Computed values

| formula | space group | case | experimental value | functional | result |
|---|---|---|---|---|---|
| B2 LuAu | - | - | a = 3.495 Å (diffraction) | PBEsol | unit-cell edge length a 3.478 Å; theoretical density 14.67 g/cm3; avg. NN distance rNN 3.012 Å; d_min(Au–first shell) 3.012 Å; longest center-to-vertex distance in the Au coordination polyhedron 3.012 Å |
| Ge2SiC | P-4m2 | +1.5% biaxial strain in the (001) plane | - | r2SCAN | unit-cell edge length a 3.623 Å; lattice parameter c 5.099 Å; theoretical density 4.598 g/cm3; avg. NN distance rNN 2.166 Å; d_min(Ge–first shell) 2.111 Å; longest center-to-vertex distance in the Ge coordination polyhedron 2.330 Å |
| trigonal AgCuAl3 | No. 156 | - | - | PBEsol | unit-cell edge length a 4.217 Å; lattice parameter c 5.190 Å; theoretical density 5.243 g/cm3; avg. NN distance rNN 2.503 Å |
| rock-salt BaS | - | (111) biaxial strain, ε = +1.5% | unstrained BaS (Fm-3m): density = 4.25 g/cm³; unstrained BaS (rock salt, Fm-3m): a = 6.39 Å | r2SCAN | unit-cell edge length a 6.457 Å; theoretical density 4.181 g/cm3; avg. NN distance rNN 3.229 Å; d_min(S–first shell) 3.229 Å; longest center-to-vertex distance in the S coordination polyhedron 3.229 Å; strain along the (111) plane normal -1.396 % |
| cubic Li3Sb | No. 225 | - | a = 6.56 Å (β, cubic), density = 3.29 g/cm³ (β) | PBEsol | unit-cell edge length a 6.489 Å; theoretical density 3.465 g/cm3; avg. NN distance rNN 2.810 Å |
| MgNi2Sn | Fm-3m | - | a = 6.109 Å (Cu2AlMn type (L21)) | r2SCAN | unit-cell edge length a 6.110 Å; theoretical density 7.583 g/cm3; avg. NN distance rNN 2.646 Å |
| Y2C electride | No. 166 | - | a = 3.625, c = 17.964 Å (diffraction) | r2SCAN | unit-cell edge length a 3.618 Å; lattice parameter c 18.39 Å; theoretical density 4.536 g/cm3; avg. NN distance rNN 2.486 Å |
| Ti2AlC MAX phase | No. 194 | (0001) biaxial strain, ε = +1.5% | unstrained Ti2AlC (211 MAX phase, P63/mmc): density = 4.1 g/cm³; unstrained Ti2AlC (Cr2AlC type, P63/mmc): a = 3.04 Å | PBEsol | unit-cell edge length a 3.083 Å; lattice parameter c 13.54 Å; theoretical density 4.013 g/cm3; avg. NN distance rNN 2.299 Å; d_min(Al–first shell) 2.878 Å; longest center-to-vertex distance in the Al coordination polyhedron 3.083 Å |
| matlockite PbFCl | - | - | a = 4.11, c = 7.246 Å, density = 7.111 g/cm³ (matlockite, X-ray density) | r2SCAN | unit-cell edge length a 4.107 Å; lattice parameter c 7.248 Å; theoretical density 7.108 g/cm3; avg. NN distance rNN 2.719 Å |
| otavite (CdCO3) | R-3c | - | a = 4.92, c = 16.298 Å (calcite type (otavite), 299 K, X-ray diffraction), density = 5.0265 g/cm³ (otavite, X-ray) | PBEsol | unit-cell edge length a 4.960 Å; lattice parameter c 16.18 Å; theoretical density 4.984 g/cm3; avg. NN distance rNN 1.495 Å |
| wurtzite MgSe | No. 186 | - | a = 4.145, c = 6.723 Å (hexagonal); MgSe (phase not stated): density = 4.21 g/cm³ | PBEsol | unit-cell edge length a 4.220 Å; lattice parameter c 6.782 Å; theoretical density 3.279 g/cm3; avg. NN distance rNN 2.569 Å |
| scheelite-type SrMoO4 | I41/a | - | a = 5.396, c = 12.023 Å (scheelite, 303 K, X-ray powder diffraction), density = 4.662 g/cm³ (298 K) | PBEsol | unit-cell edge length a 5.390 Å; lattice parameter c 11.90 Å; theoretical density 4.755 g/cm3; avg. NN distance rNN 1.908 Å; average distance d_avg from Sr to the 8 nearest atoms 2.579 Å |
| ZnO | - | (0001) biaxial strain, ε = -1.6% | unstrained ZnO (wurtzite, P63mc): a = 3.24, c = 5.19 Å (varistor ceramic main phase, small amount of Co dissolved); unstrained ZnO (zincite, P63mc): density = 5.675 g/cm³ (at STP) | PBEsol | unit-cell edge length a 3.180 Å; lattice parameter c 5.300 Å; theoretical density 5.824 g/cm3; avg. NN distance rNN 1.960 Å; d_min(O–first shell) 1.960 Å; longest center-to-vertex distance in the O coordination polyhedron 1.964 Å |
| delafossite AgInO2 | No. 166 | - | a = 3.277, c = 18.878 Å (diffraction) | PBEsol | unit-cell edge length a 3.286 Å; lattice parameter c 18.82 Å; theoretical density 7.213 g/cm3; avg. NN distance rNN 2.090 Å; d_min(Ag–first shell) 2.059 Å; longest center-to-vertex distance in the Ag coordination polyhedron 2.059 Å |
| trigonal ScInN2 | No. 156 | (0001) biaxial strain, ε = +2.4% | - | PBEsol | unit-cell edge length a 3.615 Å; lattice parameter c 5.226 Å; theoretical density 5.274 g/cm3; avg. NN distance rNN 2.119 Å; d_min(In–first shell) 2.155 Å; longest center-to-vertex distance in the In coordination polyhedron 2.188 Å |
| stishovite (SiO2) | - | pressure: 5 GPa | SiO2 (rutile type, P42/mnm) at ambient pressure: a = 4.18, c = 2.668 Å (single crystal, single-crystal XRD); SiO2 (stishovite, P42/mnm) at ambient pressure: density = 4.289 g/cm³ | PBEsol | unit-cell edge length a 4.166 Å; lattice parameter c 2.674 Å; theoretical density 4.298 g/cm3; avg. NN distance rNN 1.762 Å; d_min(Si–first shell) 1.762 Å; longest center-to-vertex distance in the Si coordination polyhedron 1.799 Å |
| rock-salt KCl | Fm-3m | - | a = 6.293 Å (sylvite, rock salt, 298 K, X-ray diffraction), density = 1.98 g/cm³ (sylvine) | PBEsol | unit-cell edge length a 6.247 Å; theoretical density 2.031 g/cm3; avg. NN distance rNN 3.123 Å; average distance d_avg from Cl to the 6 nearest atoms 3.123 Å |
| cubic LaIn3 | No. 221 | - | a = 4.732 Å | PBEsol | unit-cell edge length a 4.706 Å; theoretical density 7.703 g/cm3; avg. NN distance rNN 3.327 Å; d_min(In–first shell) 3.327 Å; longest center-to-vertex distance in the In coordination polyhedron 3.327 Å |
| cubic K2SiF6 | No. 225 | pressure: 6 GPa | K2SiF6 (Fm-3m) at ambient pressure: a = 8.134 Å; K2SiF6 (hieratite, Fm-3m) at ambient pressure: density = 2.67 g/cm³ | PBEsol | unit-cell edge length a 7.626 Å; theoretical density 3.299 g/cm3; avg. NN distance rNN 1.921 Å; d_min(K–first shell) 2.704 Å; longest center-to-vertex distance in the K coordination polyhedron 2.704 Å; dilatation ΔV/V -15.68 % |
| CsCl-type MgPd | Pm-3m | - | a = 3.17 Å (B2) | r2SCAN | unit-cell edge length a 3.157 Å; theoretical density 6.899 g/cm3; avg. NN distance rNN 2.734 Å; d_min(Pd–first shell) 2.734 Å; longest center-to-vertex distance in the Pd coordination polyhedron 2.734 Å |
| zinc-blende GaN | - | - | a = 4.5 Å (cubic), density = 6.095 g/cm³ (zincblende) | PBEsol | unit-cell edge length a 4.496 Å; theoretical density 6.119 g/cm3; avg. NN distance rNN 1.947 Å; average distance d_avg from N to the 4 nearest atoms 1.947 Å |
| CdTe | - | - | a = 6.477 Å, density = 5.86 g/cm³ (300 K) | PBEsol | unit-cell edge length a 6.493 Å; theoretical density 5.825 g/cm3; avg. NN distance rNN 2.811 Å; average distance d_avg from Cd to the 4 nearest atoms 2.811 Å |
| rock-salt NaF | No. 225 | pressure: 4.5 GPa | NaF (Fm-3m) at ambient pressure: a = 4.62 Å (298 K), density = 2.79 g/cm³ (293 K) | PBEsol | unit-cell edge length a 4.513 Å; theoretical density 3.035 g/cm3; avg. NN distance rNN 2.256 Å; d_min(Na–first shell) 2.256 Å; longest center-to-vertex distance in the Na coordination polyhedron 2.256 Å; dilatation ΔV/V -7.301 % |
| NaCl-type RbI | - | - | a = 7.34 Å (rock-salt, 298 K, powder X-ray diffraction), density = 3.55 g/cm³ (NaCl type) | PBEsol | unit-cell edge length a 7.300 Å; theoretical density 3.626 g/cm3; avg. NN distance rNN 3.650 Å; average distance d_avg from Rb to the 6 nearest atoms 3.650 Å |